DFT results

| crystal | symmetry | case | theory | remark | result | experiment |
|---|---|---|---|---|---|---|
| Zr3Se5Te | R3 | - | r2SCAN+D3(BJ) | - | lattice parameter along the a axis 6.616 Å; unit-cell parameter c 18.98 Å; density ρ 5.514 g/cc; avg. NN distance r$_{NN}$ 2.711 Å; shortest bond length from Te to its first coordination sphere 2.901 Å; distance from tellurium to the furthest atom in its first coordination sphere 2.901 Å | - |
| Ni$_4$Au$_3$ | #139 | NSP calculation | r²SCAN | - | lattice parameter along the a axis 2.928 Å; unit-cell parameter c 22.00 Å; density ρ 14.54 g/cc; avg. NN distance r$_{NN}$ 2.490 Å | - |
| Cs$_5$AuAsP | #160 | - | HSE | - | lattice parameter along the a axis 6.232 Å; unit-cell parameter c 28.34 Å; density ρ 5.055 g/cc; avg. NN distance r$_{NN}$ 3.230 Å | - |
| CoPtPdSi$_3$ | #99 | external pressure of 20 GPa | r²SCAN | - | lattice parameter along the a axis 2.813 Å; unit-cell parameter c 8.989 Å; density ρ 10.38 g/cc; avg. NN distance r$_{NN}$ 2.453 Å | - |
| Ca$_2$Ir$_3$Si | #166 | - | r²SCAN | - | lattice parameter along the a axis 5.503 Å; unit-cell parameter c 11.86 Å; density ρ 10.97 g/cc; avg. NN distance r$_{NN}$ 2.670 Å | - |
| FeV$_2$InN | #123 | parallel spins | GGA-PBEsol | - | lattice parameter along the a axis 3.947 Å; unit-cell parameter c 3.898 Å; density ρ 7.834 g/cc; avg. NN distance r$_{NN}$ 2.124 Å | - |
| CrSiTe3 | R-3 | - | r2SCAN+rVV10 | - | lattice parameter along the a axis 6.814 Å; unit-cell parameter c 20.91 Å; density ρ 5.486 g/cc; avg. NN distance r$_{NN}$ 2.526 Å | a = 6.772, c = 20.671 Å (layered rhombohedral, hexagonal setting, powder XRD), density = 5.621 g/cm³ (hexagonal, calculated from X-ray cell) |
| ordered Hf$_{0.5}$Ti$_{1.5}$CN | #47 | (001) in-plane biaxial strain of -0.5% | r²SCAN | - | lattice parameter along the a axis 3.084 Å; length of lattice vector b 4.320 Å; unit-cell parameter c 6.230 Å; density ρ 7.485 g/cc; avg. NN distance r$_{NN}$ 2.149 Å; shortest bond length from C to its first coordination sphere 2.152 Å | - |
| AlAsSiS | #156 | (0001) in-plane biaxial strain of -0.5% | HSE06+D3 | - | lattice parameter along the a axis 3.610 Å; unit-cell parameter c 8.053 Å; density ρ 2.961 g/cc; avg. NN distance r$_{NN}$ 2.333 Å; shortest bond length from Al to its first coordination sphere 2.307 Å; distance from aluminum to the furthest atom in its first coordination sphere 2.428 Å | - |
| NbPt$_4$S$_6$Se$_4$ | #156 | +1.6% axial strain in the [11-20] direction | r2SCAN+rVV10 | - | lattice parameter along the a axis 3.584 Å; unit-cell parameter c 27.01 Å; density ρ 7.561 g/cc; avg. NN distance r$_{NN}$ 2.450 Å; shortest bond length from S to its first coordination sphere 2.393 Å; distance from sulfur to the furthest atom in its first coordination sphere 2.515 Å | - |
| Ag$_7$Pb$_3$ | #12 | - | r²SCAN | - | lattice parameter along the a axis 15.81 Å; length of lattice vector b 4.331 Å; unit-cell parameter c 6.236 Å; density ρ 10.99 g/cc; avg. NN distance r$_{NN}$ 2.989 Å; lattice angle β of the conventional cell 103.0 degrees | - |
| Ti$_2$CoPt$_2$CuAl$_2$ | #115 | - | GGA-PBEsol | not the ground state | lattice parameter along the a axis 4.283 Å; unit-cell parameter c 6.077 Å; density ρ 9.866 g/cc; avg. NN distance r$_{NN}$ 2.620 Å; shortest bond length from Pt to its first coordination sphere 2.614 Å; distance from platinum to the furthest atom in its first coordination sphere 2.637 Å | - |
| TiMo5Al2 | P-4m2 | - | r²SCAN | - | lattice parameter along the a axis 4.972 Å; unit-cell parameter c 4.933 Å; density ρ 7.919 g/cc; avg. NN distance r$_{NN}$ 2.549 Å | - |
| Sr$_2$Os$_4$GeP$_3$ | #38 | - | r²SCAN | - | lattice parameter along the a axis 5.852 Å; length of lattice vector b 5.851 Å; unit-cell parameter c 10.79 Å; density ρ 9.900 g/cc; avg. NN distance r$_{NN}$ 2.524 Å; shortest bond length from Os to its first coordination sphere 2.319 Å | - |
| ScHfCoNi | #216 | - | r²SCAN | - | lattice parameter along the a axis 6.266 Å; density ρ 9.206 g/cc; avg. NN distance r$_{NN}$ 2.713 Å; shortest bond length from Sc to its first coordination sphere 2.713 Å; distance from scandium to the furthest atom in its first coordination sphere 2.713 Å | - |
| Sc$_2$CuInO$_5$ | #156 | external pressure of 6 GPa | r²SCAN | - | lattice parameter along the a axis 3.231 Å; unit-cell parameter c 11.50 Å; density ρ 5.563 g/cc; avg. NN distance r$_{NN}$ 2.078 Å; shortest bond length from O to its first coordination sphere 1.961 Å; distance from oxygen to the furthest atom in its first coordination sphere 2.388 Å | - |
| beta-ZrSi | - | +0.75% axial strain in the [100] direction | r²SCAN | - | lattice parameter along the a axis 3.802 Å; length of lattice vector b 9.938 Å; unit-cell parameter c 3.744 Å; density ρ 5.603 g/cc; avg. NN distance r$_{NN}$ 2.592 Å; shortest bond length from Si to its first coordination sphere 2.436 Å | ZrSi (Cmcm): a = 3.752, b = 9.9, c = 3.749 Å (powder, Debye-Scherrer X-ray diffraction, on the paper's own axes); unstrained ZrSi (phase not stated): density = 5.65 g/cm³ (X-ray density) |
| AlB2-type PuB$_2$ | #191 | - | GGA-PBEsol | not the ground state | lattice parameter along the a axis 3.112 Å; unit-cell parameter c 3.941 Å; density ρ 13.35 g/cc; avg. NN distance r$_{NN}$ 2.087 Å; shortest bond length from Pu to its first coordination sphere 2.667 Å; distance from plutonium to the furthest atom in its first coordination sphere 2.667 Å | a = 3.19 Å (hexagonal), density = 12.81 g/cm³ (hexagonal, theoretical density) |
| ReNiSn | #215 | external pressure of 15 GPa | r²SCAN | - | lattice parameter along the a axis 5.716 Å; density ρ 12.93 g/cc; avg. NN distance r$_{NN}$ 2.470 Å; shortest bond length from Ni to its first coordination sphere 2.460 Å; distance from nickel to the furthest atom in its first coordination sphere 2.490 Å; volume change -7.287 % | - |
| Ba$_4$ZrTaRu$_2$O$_{12}$ | #166 | - | r²SCAN | - | lattice parameter along the a axis 5.880 Å; unit-cell parameter c 28.68 Å; density ρ 7.052 g/cc; avg. NN distance r$_{NN}$ 2.175 Å; shortest bond length from Ta to its first coordination sphere 2.011 Å; distance from tantalum to the furthest atom in its first coordination sphere 2.011 Å | - |
| In3Al2As2Sb3 | R3m | -2% biaxial strain in the (0001) plane | r²SCAN | - | lattice parameter along the a axis 4.296 Å; unit-cell parameter c 54.82 Å; density ρ 5.194 g/cc; avg. NN distance r$_{NN}$ 2.639 Å; shortest bond length from Sb to its first coordination sphere 2.659 Å; distance from antimony to the furthest atom in its first coordination sphere 2.798 Å | - |
| NaAlSe$_2$ | #122 | +1.6% axial strain in the [110] direction | HSE | - | lattice parameter along the a axis 6.603 Å; unit-cell parameter c 9.698 Å; density ρ 3.267 g/cc; avg. NN distance r$_{NN}$ 2.519 Å; shortest bond length from Na to its first coordination sphere 2.905 Å; distance from sodium to the furthest atom in its first coordination sphere 2.915 Å | - |
| ThZrTiO$_6$ | #8 | +1.6% axial strain in the [100] direction | HSE | - | lattice parameter along the a axis 10.42 Å; length of lattice vector b 3.876 Å; unit-cell parameter c 7.138 Å; density ρ 6.252 g/cc; avg. NN distance r$_{NN}$ 1.997 Å; shortest bond length from Th to its first coordination sphere 2.313 Å | - |
| LiGaSe$_2$ | #72 | - | r2SCAN+D3(BJ) | doubtful | lattice parameter along the a axis 6.287 Å; length of lattice vector b 9.093 Å; average distance from the Li site to its 8 nearest neighbors 2.886 Å | - |
| ScAgV$_2$O$_7$ | #5 | - | HSE | - | lattice parameter along the a axis 7.324 Å; length of lattice vector b 8.653 Å; unit-cell parameter c 4.945 Å; density ρ 3.998 g/cc; avg. NN distance r$_{NN}$ 1.788 Å; lattice angle β of the conventional cell 103.6 degrees | - |
| Co$_3$Pd | #59 | - | r²SCAN | - | lattice parameter along the a axis 4.112 Å; length of lattice vector b 5.146 Å; unit-cell parameter c 4.496 Å; density ρ 9.889 g/cc; avg. NN distance r$_{NN}$ 2.478 Å | - |
| ordered Cd$_{0.4}$Zn$_{0.6}$Se$_{0.6}$Te$_{0.4}$ | #160 | external pressure of 1 GPa | HSE | - | lattice parameter along the a axis 4.241 Å; unit-cell parameter c 52.45 Å; density ρ 5.568 g/cc; avg. NN distance r$_{NN}$ 2.565 Å; shortest bond length from Se to its first coordination sphere 2.451 Å; distance from selenium to the furthest atom in its first coordination sphere 2.643 Å | - |
| GaInO3 | R3m | - | r²SCAN | - | lattice parameter along the a axis 3.337 Å; unit-cell parameter c 18.95 Å; density ρ 6.342 g/cc; avg. NN distance r$_{NN}$ 2.036 Å | - |
| CaIn$_2$Sb | #123 | external pressure of 4.5 GPa | r²SCAN | - | lattice parameter along the a axis 4.462 Å; unit-cell parameter c 4.938 Å; density ρ 6.612 g/cc; avg. NN distance r$_{NN}$ 3.155 Å; shortest bond length from In to its first coordination sphere 3.155 Å; distance from indium to the furthest atom in its first coordination sphere 3.328 Å | - |
| CO$_2$-III | - | external pressure of 6 GPa | HSE06+D3 | - | lattice parameter along the a axis 4.922 Å; length of lattice vector b 4.456 Å; unit-cell parameter c 6.102 Å; density ρ 2.184 g/cc; avg. NN distance r$_{NN}$ 1.159 Å; shortest bond length from C to its first coordination sphere 1.159 Å | CO2 (solid, Pa-3) at ambient pressure: density = 1522 kg/m³, or 1.522 g/cm³ (213 K) |
| GaAlBP$_3$ | #8 | - | r²SCAN | - | lattice parameter along the a axis 12.10 Å; length of lattice vector b 3.607 Å; unit-cell parameter c 5.231 Å; density ρ 3.231 g/cc; avg. NN distance r$_{NN}$ 2.116 Å; lattice angle β of the conventional cell 115.5 degrees | - |
| Sr$_3$SnHf$_2$O$_9$ | #123 | external pressure of 1.5 GPa | r²SCAN | - | lattice parameter along the a axis 4.087 Å; unit-cell parameter c 12.21 Å; density ρ 7.184 g/cc; avg. NN distance r$_{NN}$ 2.204 Å | - |